Hg1 S4 Se4 Zn7 (Pm, no. 6); Stillinger-Weber (force field); B0: 79 GPa
Br1 Cl3 N4 Ti4 (Fmm2, no. 42); PBE+D3(BJ); B0: 46 GPa
Al2 As5 Ga2 In1 (Cm, no. 8); PET-MAD-S 1.6+D3(BJ) (machine-learned potential); B0: 66 GPa
face-centered cubic platinum; DFT-PBE; B0: 250 GPa; vs experiment: bulk modulus = 278 GPa
Cd8TeSe7 (P3m1); PET-MAD-S 1.6+D3(BJ) (machine-learned potential); B0: 48 GPa
As1 Br3 Mg6 P2 (R32, no. 155); DFT-PBEsol; B0: 45 GPa
CdZn4S4Te (R3m); Stillinger-Weber (force field); B0: 97 GPa
Ge1 S4 Si1 (I-4, no. 82); MACE-MPA-0 (machine-learned potential); B0: 23 GPa
Ca2SeS (P4/mmm); DFT-r2SCAN; B0: 55 GPa
Cd4 Se1 Te3 (P-43m, no. 215); DFT-PBE; B0: 38 GPa
Co1 Ni1 Pd2 (Pmm2, no. 25); MACE-MPA-0 (machine-learned potential); B0: 182 GPa
N7 Sc5 Y2 (R-3m, no. 166); PET-OMat-S (machine-learned potential); B0: 179 GPa
Ga1 In1 S1 Se1 (R3m, no. 160); PET-MAD-S 1.6+D3(BJ) (machine-learned potential); B0: 34 GPa
ZrTiRe4 (P63mc); PET-OMat-S (machine-learned potential); B0: 252 GPa
Mn2 P2 Pt1 Ru1 (Pmn21, no. 31); PET-OMat-S (machine-learned potential); B0: 132 GPa
OsCoSb4 (P2/m); PET-OMat-S (machine-learned potential); B0: 110 GPa
Ag2 O4 Sn1 Zn1 (C2/m, no. 12); MACE-MPA-0 (machine-learned potential); B0: 106 GPa
ZrTaIr2Si2 (Pmn21); PET-OMat-S (machine-learned potential); B0: 223 GPa
Bi8 K1 Rb3 (P-4m2, no. 115); PET-MAD-S 1.6 (machine-learned potential); B0: 29 GPa
Zn3Cd5S4Se2Te2 (Cm); PET-MAD-S 1.6 (machine-learned potential); B0: 53 GPa
SrCa3Hg2Sn2 (P-4m2); PET-MAD-S 1.6 (machine-learned potential); B0: 41 GPa
Al1 Ga1 Sb2 (P-4m2, no. 115); PET-OMat-S (machine-learned potential); B0: 48 GPa
Ag1 Hg1 I1 Te1 (Pmma, no. 51); PET-OMAD-S (machine-learned potential); B0: 19 GPa
C5 Hf2 Nb1 Ta1 Ti1 (Imm2, no. 44); PET-MAD-S 1.6 (machine-learned potential); B0: 245 GPa